Calculations on a monoclinic CuV2(010) slab [P21/m] with r2SCAN meta-GGA yield a work function of 4.79 eV.

With r2SCAN meta-GGA, we obtain for a neutral vacant O site in orthorhombic VSbO4 [Pnna] a net magnetic moment of the vacancy supercell relative to the pristine supercell of 0.00 Bohr magnetons.

Calculations on a tetragonal Ga5CuSc(100) slab [P4/mmm] with r2SCAN meta-GGA yield a specific surface energy of 0.85 J/m^2.

Calculations on Li3Au [Fm-3m] with r²SCAN+rVV10 yield a G-modulus of 10 GPa and a Young's modulus E of 28 GPa.

With r2SCAN meta-GGA, we obtain for rhombohedral Bi2Ra3O8 [R-3m] a V/N of 19.6 A^3/atom.

Calculations on chalcopyrite CdSiP2 with r²SCAN+rVV10 yield a calculated density of 3.99 g/cm³, an E_hull (compound itself excluded from the hull) of -121 meV atom⁻¹ and an energy of cohesion of 3.59 eV/atom. In experiments on it, the density is 4 g/cm³ (chalcopyrite).

With r2SCAN meta-GGA, we obtain for monoclinic NiCa2Ge2 [C2/m] a calculated density of 4.57 g/cm³, an E_hull (compound itself excluded from the hull) of 17 meV atom⁻¹, an energy of cohesion of 3.95 eV/atom and a density of states at the Fermi level of 0.44 per eV per atom.

Calculations on the (201) surface of CaSmGa [Pnma] with r2SCAN meta-GGA yield a specific surface energy of 0.95 J/m^2.

With r2SCAN meta-GGA, we obtain for an orthorhombic Zn6Mg5(131) slab [Cmmm] a work function of 3.81 eV.

With HSE06 hybrid DFT, we obtain for monoclinic SmKGeSe4 [P21] (remark: 4f levels left out) a calculated bandgap of 2.54 eV. In the lab, it shows a band gap of 2.2 eV.

With the study of doping limits (r²SCAN, against HSE06's band edges), we obtain for orthorhombic PtZn2O4 [Imma] a depth of the n-type pinning level below the bottom of the conduction band of 0.772 eV and a p-type doping limit relative to the valence band maximum of 0.36 eV.

Calculations on MnGa4 [Im-3m] with r2SCAN meta-GGA yield a lowest E_f (antisite pair) of 3.84 eV.

With HSE06 hybrid DFT, we obtain for tetragonal Ba4H6O [P42/nmc] a calculated lowest direct bandgap of 3.67 eV and a calculated band gap with SOC of 3.66 eV.

With r2SCAN meta-GGA, we obtain for monoclinic HgCuF5 [C2/m] (remark: with most of the surface rearranged) an elongation of the equilibrium crystal shape of 1.27, a Wulff shape flatness of 1.27, an area fraction of the dominant facet family in the Wulff shape of 26 %, an average surface energy of the equilibrium crystal shape of 0.513 J/m^2, a formation energy of a 5-nanometer particle of -1.572 eV/atom and a sphericity of the equilibrium crystal shape of 0.91.

Calculations on tetragonal Al5CoMn [P4/mmm] with r2SCAN meta-GGA yield a calculated density of 4.01 g/cm³, an E_hull (compound itself excluded from the hull) of 47 meV atom⁻¹, an energy of cohesion of 3.98 eV/atom and a density of states at the Fermi level of 0.28 per eV per atom.

With r2SCAN meta-GGA, we obtain for Y2NiS [Cmcm] a V/N of 20.9 A^3/atom.

With r2SCAN meta-GGA, we obtain for an orthorhombic Al2GaNi5(001) slab [Cmmm] (no spin) a specific surface energy of 2.22 J/m^2.

Calculations on monoclinic RuBaO4 [P21/c] with r2SCAN meta-GGA yield a formation energy per atom of -1.81 eV/atom.

With r²SCAN+rVV10, we obtain for a monoclinic Ga2Ag2SeS3(210) slab [C2] a specific surface energy of 0.61 J/m^2.

Calculations on MnBe3 [P4/mmm] with r2SCAN meta-GGA yield a net magnetic moment μ of 0.00 μB/atom.

Calculations on a rhombohedral ZnCN2(01-12) slab [R-3m] with r²SCAN+rVV10 yield an ionization potential (semilocal DFT) of 5.65 eV and an EA (semi-local DFT) of 3.15 eV.

With DFT-LDA, we obtain for orthorhombic Ba3Ge5 [Cmcm] a mean formation energy of a set of vacancies of 1.17 eV.

With r2SCAN meta-GGA, we obtain for an AlB2-type GdB2(10-11) slab (remark: on (10−11), next to B and Gd) a r²SCAN co-adsorption energy of adjacent H2 fragments of -1.25 eV.

With r2SCAN meta-GGA, we obtain for monoclinic V4Sr4O11 [Pm] a net magnetic moment μ of 0.00 μB/atom.